Simulation summary

r²SCAN run on Nb4VSe8 (P63/mmc), at 4 GPa finished: average volume per atom = 20 Å³ per atom
SevenNet-l3i5 (machine-learned potential) run on cubic perovskite rubidium zinc fluoride (#221), +1% (111) biaxial strain finished: average volume per atom = 15 Å³ per atom; vs lab value: unstrained RbZnF3 (P63/mmc): volume = 14.50 Å³/atom (diffraction)